We ran PBE on In2PAs (R3m) (-1.2% equibiaxial strain in (11-20)) and found that its strain normal to the (11-20) plane is 0.858 %. We ran PBE on manganese (Im-3m) (remark: not the ground state) and found that its volume is 10.9 Å³ per atom. When Mn (I-43m) is measured, the volume is 12.21 Å³/atom (298 K, diffraction). We ran LDA on AlTa2N3 (P-6m2) (P = 4 GPa) and found that its volume is 9.8 Å³ per atom. We ran LDA on Ni4Pt2FeCo (Pmmm) ((001)-plane biaxial strain: +1.6%, cell clamped out of plane) and found that its mean distance to the nearest neighbour is 2.548 Å, its shortest distance from Co to its first shell of neighbours is 2.545 Å and its longest distance from Co to its first shell of neighbours is 2.575 Å. When ZrTiGe2 (Pmmn) is calculated with r²SCAN, the density of states within about 0.4 eV of the Fermi level is 0.406 states/eV per atom. When AgAuPd2 (Fm-3m) (with the lattice vectors of Pd2AuIn) is calculated with r²SCAN (remark: doubtful), the density of states within about 0.2 eV of the Fermi level is 0.430 states/eV per atom and the mean Fermi velocity is 3.315 10⁵ m/s. When an atomically thin sheet of InSbSeTe2 is calculated with PET-OMat-S (machine-learned potential) (remark: without LO-TO splitting), the highest zone-center phonon is 178 cm⁻¹. We ran PBE on Al2FeLuO6 (R32) (remark: not the ground state) and found that its electron effective mass is 1.64 electron masses. We ran PBEsol on Nb2Hg (P63/mmc) and found that its density of states within about 0.2 eV of the Fermi level is 0.598 states/eV per atom. When InFeBaF7 (C2/c) is calculated with PBE+U, the calculated gap between filled and empty bands at the mesh's k-points, which can be wider than the band gap (0 if under 0.1 eV) is 2.46 eV. We ran r2SCAN+D4 on demicheleite-(I) (bismuth sulfoiodide) and found that its volume is 31.5 Å³ per atom. As measured, it has a volume of 29.62 Å³/atom (diffraction). When a sheet of PbBi2Te4 is calculated with WC, the ionization energy is 5.44 eV.